Simulation summary

DFT (PBE) run on orthorhombic YMnGe3 [Cmmm, orthorhombic] finished: largest single-site spin moment (m_max) = 2.160 Bohr magnetons
HSEsol run on MoTa2VO8 [Cm], -1% biaxial strain in the (001) plane finished: largest single-site spin moment (m_max) = 1.689 Bohr magnetons
PBE+U run on monoclinic Na3LiNi4F12 [Pm, monoclinic] finished: largest single-site spin moment (m_max) = 1.830 Bohr magnetons
DFT-LDA run on antiperovskite ErRh3C finished: largest single-site spin moment (m_max) = 2.814 Bohr magnetons
DFT (PBE) run on trigonal SrMn2As2 [P-3m1, trigonal], under biaxial strain of +1.6% in the (0001) plane, other dimensions fixed finished: largest single-site spin moment (m_max) = 3.667 Bohr magnetons, strain energy E_s = 3.369 meV atom⁻¹, mean in-plane stress (negative in compression) = 1.829 GPa [measured: unstrained SrMn2As2 (trigonal CaAl2Si2-type, P-3m1): ordered moment 3.6 μB (for Mn, neutron diffraction)]
hybrid DFT (HSE06) run on monoclinic MnPTe3 [C2, monoclinic] finished: largest single-site spin moment (m_max) = 3.814 Bohr magnetons
hybrid DFT (HSE06) run on tetragonal La3Ti2FeO9 [P4/mmm, tetragonal] (remark: doubtful) finished: largest single-site spin moment (m_max) = 0.307 Bohr magnetons
hybrid DFT (HSE06) run on monoclinic KCrO2 [C2/m, monoclinic] finished: largest single-site spin moment (m_max) = 2.521 Bohr magnetons
PBE+U run on VIn3O6 [R3] finished: largest single-site spin moment (m_max) = 1.859 Bohr magnetons
DFT (PBEsol) run on cubic RuTiAl2 [Fm-3m, cubic], using the RuNiAl2 cell parameters finished: largest single-site spin moment (m_max) = 0.351 Bohr magnetons, direction-averaged Drude plasma frequency = 4.786 eV, orientation-averaged ρλ product = 8.670 10⁻¹⁶ Ω m²
DFT (PBE) run on tetragonal NiMn [P4/mmm, tetragonal], ε_[001] = -1.5%, uniaxial finished: largest single-site spin moment (m_max) = 2.795 Bohr magnetons
DFT (PBEsol) run on yavapaiite-type BaMoP2O8, +1% equibiaxial strain in (001) finished: largest single-site spin moment (m_max) = 1.662 Bohr magnetons, strain energy E_s = 0.903 meV atom⁻¹, mean in-plane stress (negative in compression) = 1.300 GPa [measured: unstrained BaMoP2O8 (monoclinic yavapaiite-type, C2/m): ordered moment 1.42 μB (for Mo, 1.5 K, neutron powder diffraction)]
DFT-LDA run on rhombohedral Cr3MnSi4 [R3, rhombohedral], under biaxial strain of +1.6% in the (0001) plane, other dimensions fixed (remark: doubtful) finished: largest single-site spin moment (m_max) = 0.410 Bohr magnetons
HSE03 run on CeCrAsS [P4/nmm] finished: largest single-site spin moment (m_max) = 3.440 Bohr magnetons
B3LYP run on rhombohedral CoZnO3 [R-3, rhombohedral] finished: largest single-site spin moment (m_max) = 0.540 Bohr magnetons
DFT (PBE) run on ScMn6Sn6 [P6/mmm] finished: largest single-site spin moment (m_max) = 2.340 Bohr magnetons [measured: ordered moment 2.15 μB (for Mn, roughly, at 2 K, by neutron diffraction)]
r2SCAN+rVV10 run on rutile FeF2 [P42/mnm, tetragonal], [110]–[001] shear strain: +2.25% finished: largest single-site spin moment (m_max) = 3.408 Bohr magnetons [measured: unstrained FeF2 (rutile, P42/mnm): ordered moment 3.93 μB (single crystal, for Fe, high-energy nonresonant magnetic x-ray diffraction)]
DFT (PBE) run on cubic Fe12Co10ZnB6 [Fm-3m, cubic] finished: largest single-site spin moment (m_max) = 2.170 Bohr magnetons
DFT (r2SCAN) run on α-NiMoO4 [C2/m, monoclinic] finished: largest single-site spin moment (m_max) = 1.680 Bohr magnetons [measured: ordered moment 1.45 μB (for Ni, 1.5 K, neutron powder diffraction)]
PBE+U run on EuO [Fm-3m], +1% uniaxial strain along [111], other dimensions held finished: largest single-site spin moment (m_max) = 6.849 Bohr magnetons [measured: unstrained EuO (rock salt, Fm-3m): ordered moment 6.9 μB (for Eu)]
DFT (PBE) run on orthorhombic LaNi2In4 [Pnma, orthorhombic] finished: largest single-site spin moment (m_max) = 0.000 Bohr magnetons
PBE+U run on orthorhombic EuPt2Sn3 [Cmcm, orthorhombic] finished: largest single-site spin moment (m_max) = 6.750 Bohr magnetons
DFT (r2SCAN) run on NaVS2 [C2/m] (remark: doubtful: the cells may be in different spin or electronic states, so their differences needn't come from the stated change) finished: largest single-site spin moment (m_max) = 1.743 Bohr magnetons
DFT (PBE) run on monoclinic Mg3Co2Ga7 [C2/c, monoclinic] finished: largest single-site spin moment (m_max) = 0.000 Bohr magnetons
rSCAN run on triclinic HFeO2 [P-1, triclinic] finished: largest single-site spin moment (m_max) = 4.005 Bohr magnetons [measured: HFeO2 (α (goethite), Pnma): ordered moment 4 μB (for Fe)]
DFT (PBE) run on orthorhombic Cs3NiGa4 [Pmmn, orthorhombic] finished: largest single-site spin moment (m_max) = 0.000 Bohr magnetons
DFT-LDA run on trigonal RbFeMo2O8 [P-3m1, trigonal] finished: largest single-site spin moment (m_max) = 0.885 Bohr magnetons [measured: RbFeMo2O8 (P-3): ordered moment 3.9 μB (for Fe, 2 K, neutron diffraction)]
DFT (PBEsol) run on rhombohedral MnS [R-3m, rhombohedral], under biaxial strain of -3.6% in the (0001) plane, other dimensions fixed finished: largest single-site spin moment (m_max) = 3.779 Bohr magnetons, mean in-plane stress (negative in compression) = -7.499 GPa [measured: unstrained MnS (α, Fm-3m): ordered moment 5 μB (for Mn, low temperature, neutron diffraction)]
SCAN run on hexagonal Eu2AgCuAs2 [P-6m2, hexagonal] finished: largest single-site spin moment (m_max) = 6.621 Bohr magnetons
DFT (PBE) run on orthorhombic Mn2Pd3Si2 [Pbam, orthorhombic] finished: largest single-site spin moment (m_max) = 3.670 Bohr magnetons
rev-vdW-DF2 run on MnI2 [P-3m1], at 4 GPa (remark: not the ground state) finished: largest single-site spin moment (m_max) = 4.291 Bohr magnetons [measured: MnI2 (CdI2 type, P-3m1) at ambient pressure: ordered moment 4.6 μB (for Mn, helimagnetic phase)]
DFT-LDA run on trigonal CrCl3 [P3212, trigonal] finished: largest single-site spin moment (m_max) = 2.716 Bohr magnetons [measured: ordered moment 2.82 μB (for Cr, 4.2 K)]